Computed values

PbSnNSb (#156), cell parameters taken from PbZrNSb
functional: PBE
⟨dNN⟩: 2.434 Å
⟨dNN⟩ (Sn site, 3-fold coordination): 2.184 Å

Co2NiSi6 (Immm)
functional: r2SCAN
remark: doubtful: it includes the strain energy of another functional's geometry
E_form: -0.43 eV/atom

Bi2RuFeO6 (#146), +1% isotropic strain within the (0001) plane
functional: PBE
spin polarization ratio near the Fermi energy: 27.49 %
maximum site-projected spin moment: 3.571 μB

PbSiGe2 (#160), cell parameters taken from SnSiGe2
functional: PBEsol
density of states within about 0.2 eV of the Fermi energy: 0.142 states/eV per atom

Li5SbO (F-43m)
functional: MACE-MPA-0 (machine-learned potential)
E_form: -0.88 eV/atom

CsPbBr2Cl (P4/mmm), +1.6% biaxial strain in the (100) plane, other dimensions held
functional: PBEsol
computed bandgap energy: 1.57 eV
lab value: unstrained CsPbBr2Cl (phase not stated): band gap 2.57 eV (polycrystal)

SnZnTe2, 2D form, isotropic in-plane strain of -1.5%
functional: LAK
remark: doubtful
E_vac − E_CBM: 4.57 eV

BaVSi3O9 (#9)
functional: PBE+U
maximum site-projected spin moment: 1.000 μB

Pb3ZrTi2O9 (#25)
functional: SevenNet-l3i5 (machine-learned potential)
volume: 14.5 Å3/atom

AgAsS2 (R-3)
functional: HSE06@PBE
computed bandgap energy: 1.92 eV
lab value: AgAsS2 (phase not stated): band gap 1.95 eV

PbGeSe3 (P3m1), -3% biaxial strain in the (0001) plane
functional: r²SCAN+rVV10
remark: doubtful: it relaxed to a cell whose proportions differ from the given one's by over 8%
density of states within about 0.2 eV of the Fermi energy: 0.274 states/eV per atom
strain energy: 11.60 meV per atom
direction-averaged in-plane stress σip (positive for tension): -2.507 GPa

ordered Sn0.5Si0.5O2 (#3)
functional: PET-OMat-S (machine-learned potential)
volume: 15.8 Å3/atom

η-AuSn4 (#68), -0.5% isotropic strain within the (001) plane
functional: PBEsol
density of states within about 0.2 eV of the Fermi energy: 0.438 states/eV per atom
strain energy: 0.471 meV per atom
direction-averaged in-plane stress σip (positive for tension): -0.548 GPa

Pt6InAs (#123)
functional: PET-MAD-S 1.6 (machine-learned potential)
remark: without LO-TO splitting
highest phonon wavenumber at q = 0 (without LO–TO splitting): 174 cm-1

Ti3MoSi3Ge (#6), uniaxial [100] strain of -1%
functional: PET-MAD-S 1.6 (machine-learned potential)
strain energy: 0.234 meV per atom
σ_uniaxial (tensile > 0): -0.707 GPa

W3CrFe8 (#156)
functional: PBE
remark: doubtful
density of states within about 0.4 eV of the Fermi energy: 1.232 states/eV per atom
spin polarization ratio near the Fermi energy: 6.26 %
maximum site-projected spin moment: 1.195 μB

rock-salt indium(III) nitride, relaxed from Cmcm
functional: PBE
density of states within about 0.4 eV of the Fermi energy: 0.038 states/eV per atom
total energy per atom referenced to the zinc-blende (B3) structure: 204.4 meV per atom

FeCo2Ni (#65), -1% isotropic strain within the (001) plane
functional: EAM (force field)
volume: 11.0 Å3/atom

Ba2BiTaO6 (#123)
functional: PBEsol
volume: 15.6 Å3/atom

tiemannite (mercuric selenide), +1.5% isotropic strain within the (001) plane
functional: PBEsol
frequency of the lowest Γ-point optical mode (negative values denote imaginary frequencies): 117.7 cm-1

Ba2HfPbO6 (#123)
functional: PBE
E_form: -2.52 eV/atom

ThGeSe (#139), uniaxial [100] strain of +2.4%
functional: PBEsol
strain energy: 5.066 meV per atom
σ_uniaxial (tensile > 0): 2.952 GPa

CrO3 (Ama2), +1.6% biaxial strain in the (010) plane, other dimensions held
functional: LDA
remark: doubtful
electron effective mass: 7.56 m_e

CdHgSe2 (P3m1), -1.5% biaxial strain in the (11-20) plane
functional: PBEsol
volume: 28.3 Å3/atom

Ta4CN2 (#139)
functional: r2SCAN
mass density: 15.09 g cm⁻³
⟨dNN⟩: 2.158 Å
a: 4.411 Å
c lattice constant: 8.639 Å
average distance from the Ta site to the atoms in its nearest-neighbour shell: 2.190 Å

SrZrFe4 (#216), at p = 16 GPa
functional: PBE
remark: doubtful
magnetization M: 0.98 μB per atom

potassium niobium oxide (#38)
functional: HSE06@PBE
computed bandgap energy: 3.81 eV

ordered ZrS0.25Se1.75, 2D form, isotropic in-plane strain of +3%
functional: WC
E_vac − E_CBM: 5.13 eV

TiCd (#129)
functional: PBEsol
volume: 18.2 Å3/atom
lab value: volume 18.88 Å³/atom (diffraction)

NbWSe3Te (#156)
functional: PBE+D3(BJ)
density of states within about 0.2 eV of the Fermi energy: 0.679 states/eV per atom
isotropic shear modulus μ (Hill approximation): 26.50 GPa
VRH Young's modulus: 67.43 GPa
elastic constant C11: 120.2 GPa
elastic constant C12: 52.51 GPa
elastic constant C13: 14.94 GPa

Sn4GePb7 (#8)
functional: r²SCAN+rVV10
density of states within about 0.4 eV of the Fermi energy: 0.221 states/eV per atom

Na2CuP (Cmcm)
functional: PBEsol
harmonic mean of the directional hole effective masses: 0.562 m_e